Crystal	Space group	Case	measured	Method	Remark	Result
beta-Ti	-	-	-	LDA	doubtful: the cell is unstable against strain in DFT	elastic stiffness constant C11 113.5 GPa; elastic stiffness constant C12 125.1 GPa; elastic stiffness constant C44 34.05 GPa
RhPt intermetallic	R-3m	[0001], [11-20] shear strain component = +1.12%	-	PET-OMat-S (machine-learned potential)	-	strain energy per atom 0.554 meV/atom; shear component of the stress tensor 1.072 GPa
MgZn4O5	I-4m2	-	-	AM05	-	average electron effective mass 0.20 m₀
hafnium niobium nickel silicide Hf2NbNiSi4	Pm	-	-	PBEsol	-	average volume per atom 15.5 A^3/atom
Ga4As3Sb	Cm	-	-	GFN1-xTB (tight binding)	-	average volume per atom 25.3 A^3/atom
ScB5N6	P-6m2	at the lattice parameters of AlB5N6	-	r2SCAN+rVV10	-	average DOS within approximately ±0.4 eV of the Fermi level 0.074 states/eV per atom
Ru4Pt intermetallic	I4/mmm	-	-	WC	-	average DOS within approximately ±0.2 eV of the Fermi level 0.952 states/eV per atom
CuPt-ordered AlGaAs2	-	biaxially strained by -1% in the (0001) plane	-	PBE	-	out-of-plane strain normal to (0001) 0.466 %
LaPtCdCu intermetallic	F-43m	-	-	PBE	-	average DOS within approximately ±0.2 eV of the Fermi level 0.477 states/eV per atom; mean carrier speed at the Fermi energy 6.005 10⁵ m/s
In5AlSb6	Cm	-	-	MACE-MPA-0 (machine-learned potential)	-	average volume per atom 35.0 A^3/atom
CuSn4 intermetallic	Ccce	-3% [010] uniaxial strain, lateral dimensions fixed	-	PBEsol	-	mean nearest-neighbour distance 2.726 Å; shortest bond length from Sn to its first coordination sphere 2.726 Å; longest Sn bond length in the first coordination shell 3.298 Å
Gd2AuSn4 intermetallic	P-4m2	[100] axis strained uniaxially by +2.4%	-	PBE	-	magnetic moment per atom 2.00 μ_B/atom
LaAgOS	P3m1	+1.6% biaxial strain in the (0001) plane	-	PBE	-	min. optical phonon freq. at Γ (imag. as negative) 23.62 cm⁻¹
Cs2Ni2O3	P21/c	-	-	PBE+U	-	E_form -1.05 eV atom⁻¹
ZrTi2N3	P-3m1	+3% biaxial strain in the (0001) plane	-	PBEsol	-	lattice parameter along the a axis 3.155 Å; c-axis length 7.321 Å; ρ 6.026 g cm⁻³; mean nearest-neighbour distance 2.177 Å; shortest bond length from Zr to its first coordination sphere 2.251 Å; longest Zr bond length in the first coordination shell 2.251 Å
indium gallium telluride InGaTe2	-	free-standing 2D crystal	-	PBE0@PBE	doubtful	ionization energy 6.11 eV
V2Ta5C6Si	R3m	biaxially strained by +1% in the (0001) plane	-	PBEsol	-	average DOS within approximately ±0.4 eV of the Fermi level 0.468 states/eV per atom; strain energy per atom 3.531 meV/atom; average in-plane normal stress (+ tensile, − compressive) 5.115 GPa
strontium scandium tin silicide SrScSn2Si2	Amm2	biaxially strained by -1% in the (001) plane	-	PET-OMat-S (machine-learned potential)	-	strain energy per atom 1.506 meV/atom; average in-plane normal stress (+ tensile, − compressive) -1.008 GPa
B4 MgO	-	biaxially strained by +1% in the (10-10) plane	unstrained MgO (Fm-3m): band gap = 7.7 eV (direct, optical)	HSE06@PBE	-	calculated electronic band gap 4.96 eV
Al2In2PAs2Sb	Pmm2	-	-	rSCAN	-	calculated electronic band gap 0.79 eV
scandium indium nitride ScInN2	Pm	-	-	LDA	doubtful: it includes the strain energy of another functional's geometry	energy relative to the ordered P2/m structure -12.39 meV/atom
K5Cl4I	R-3m	-	-	vdW-DF-cx	-	average electron effective mass 0.45 m₀
hafnium tantalum tungsten nitride HfTaWN3	Imm2	-	-	PBE	-	average DOS within approximately ±0.2 eV of the Fermi level 0.365 states/eV per atom
chromium silicide CrSi2	Fm-3m	-	CrSi2 (P6422): volume = 12.02 Å³/atom (diffraction)	PET-OMat-S (machine-learned potential)	-	average volume per atom 14.9 A^3/atom
SnGeO4	-	free-standing 2D crystal, uniaxial strain ε_xx = +0.8%, x ∥ shortest lattice vector	-	PBEsol	-	ionization energy 8.43 eV
GeSi2N4	Pm	+3% uniaxial strain along [010]	-	r2SCAN	-	calculated electronic band gap 3.87 eV
Nb	-	-	-	r2SCAN	-	average DOS within approximately ±0.2 eV of the Fermi level 1.448 states/eV per atom; mean carrier speed at the Fermi energy 5.868 10⁵ m/s
Ru2NiCu intermetallic	Cm	-	-	PET-OMat-S (machine-learned potential)	-	bulk elastic modulus 223 GPa
HfMoO5	Pm	-3% biaxial strain in the (001) plane	-	PET-OMat-S+D3(BJ) (machine-learned potential)	-	average volume per atom 13.0 A^3/atom
In3AlN4	Pc	+2% biaxial strain in the (001) plane	-	r2SCAN	-	strain energy per atom 9.339 meV/atom; average in-plane normal stress (+ tensile, − compressive) 5.406 GPa
Mn2CoNi	Pmmm	at 8 GPa	-	MEAM (force field)	-	average volume per atom 11.1 A^3/atom
TiSiO4	Cmmm	-	-	PBEsol	-	ρ 4.258 g cm⁻³; mean nearest-neighbour distance 1.825 Å; lattice parameter along the a axis 6.236 Å; unit-cell edge length b 6.292 Å; c-axis length 2.782 Å; mean bond length between the Ti site and its 6 nearest neighbours 1.938 Å